Simulation summary

In the lab, AlHO2 (boehmite, orthorhombic, Cmc21) shows a highest zone-centre phonon of 3290 cm⁻¹ (powder, 300 K, FTIR). PBE gives AlHO2 (space group Pmn21) (remark: without LO-TO splitting) a highest Γ-point phonon frequency of 2506 1/cm.
PBEsol+SOC predicts that AlAu (space group R-3m) has an electronic DOS in a window of about ±0.2 eV centered on the Fermi energy of 0.358 states/eV per atom and a ⟨vF⟩ of 10.17 10⁵ m/s.
LDA gives CdMgSe2 (space group P3m1) an electron band mass of 0.11 m_0.
Experiment gives Se (P3121) a density of 4.81 g/cm³ (hexagonal chains, 298 K) and a = 4.364, c = 4.959 Å (grey, hexagonal (A8), 293 K). r2SCAN predicts that trigonal Se (space group P3121) has a volumetric mass density of 4.582 g/cc, a mean NN distance of 2.377 Å, a c of 4.997 Å and a ⟨d⟩ from the Se site to its 2 NNs of 2.377 Å.
In experiments on BaO3Ti (Amm2), the volume is 12.87 Å³/atom (diffraction). PW91 predicts that orthorhombic perovskite BaO3Ti has a mean atomic volume of 13.4 Å^3/atom.
In the lab, Sb (Fm-3m) shows a volume of 24.49 Å³/atom (diffraction). PBEsol gives fcc Sb (space group Fm-3m) a mean atomic volume of 26.2 Å^3/atom.
PBEsol predicts that TaWC2 (space group P4/mmm) has an elastic stiffness coefficient c13 of 127.6 GPa, an elastic stiffness coefficient c33 of 812.0 GPa, an elastic stiffness coefficient c44 of 170.0 GPa, a Voigt-Reuss-Hill Poisson ratio ν_VRH of 0.254, a polycrystalline longitudinal elastic wave velocity vl of 6.567 km/s and a polycrystalline shear wave velocity of 3.772 km/s.
rSCAN gives ReS3SeW (space group P3m1) (remark: doubtful: it includes the strain energy of another functional's geometry) a formation enthalpy of -0.54 eV per atom.
PBE+D3(BJ) gives Ga2SSe (space group P63mc) (uniaxially strained by -1% along [1-100]) a mean atomic volume of 22.9 Å^3/atom.
PBE+U gives F9FeKZn3 (space group P-6c2) a maximum spin magnetic moment on a single atom of 3.790 Bohr magnetons.
LDA gives WMo3Se3Te5 (space group P3m1) (+1.12% shear strain between [1-100] and [0001]) a calculated minimum vertical band gap of 0.441 eV.
PBE+U gives AgFeO4Sb (space group P4322) a formation enthalpy of -1.40 eV per atom.
r2SCAN predicts that Ag3Bi2In3 (space group Pm) (+1% (001) biaxial strain) has a mean atomic volume of 24.9 Å^3/atom.
In the lab, CoFe (Pm-3m) shows an ordered moment of 3 μB (CuZn type, for Fe, ordered state). PW91 gives B2 CoFe (remark: doubtful) an electronic DOS in a window of about ±0.2 eV centered on the Fermi energy of 3.071 states/eV per atom, a ⟨vF⟩ of 1.773 10⁵ m/s, a spin polarization near EF of -18.18 % and a maximum spin magnetic moment on a single atom of 1.136 Bohr magnetons.
SevenNet-l3i5 (machine-learned potential) gives CoMnPd3Pt3 (space group Pmm2) a K0 of 190 GPa.
PBE+D3(BJ) gives ReSeTe (space group P63mc) an elastic stiffness coefficient c33 of 66.85 GPa, an elastic stiffness coefficient c44 of 26.64 GPa and a Voigt-Reuss-Hill Poisson ratio ν_VRH of 0.227.
LAK gives PdSi (space group P213) (on the lattice of CoSi) an electronic DOS in a window of about ±0.2 eV centered on the Fermi energy of 0.276 states/eV per atom.
LDA gives Nb2S3Se (space group P3m1) an electronic DOS in a window of about ±0.2 eV centered on the Fermi energy of 0.886 states/eV per atom.
r2SCAN gives SSn3Te7W (space group Pm) a calculated band-gap energy of 0.00 eV.
PBE predicts that PtPdSi (space group F-43m) (-1.5% uniaxial strain along [001]) (remark: without LO-TO splitting) has a highest Γ-point phonon frequency of 315 1/cm.
CHGNet 0.3.0 (machine-learned potential) gives a sheet of PbTe an average in-plane Young's modulus of the sheet of 13.50 N/m.
PBE gives AsBiHg3 (space group Cmme) a formation enthalpy of 0.15 eV per atom.
As measured, unstrained InSb (F-43m) has a volume of 34.12 Å³/atom (diffraction). r2SCAN gives zinc-blende InSb (space group F-43m) (+0.5% uniaxial strain along [111]) a mean atomic volume of 35.3 Å^3/atom.
PET-OMat-S (machine-learned potential) gives Ge2InSbTe5 (space group Cm) a formation enthalpy of -0.12 eV per atom.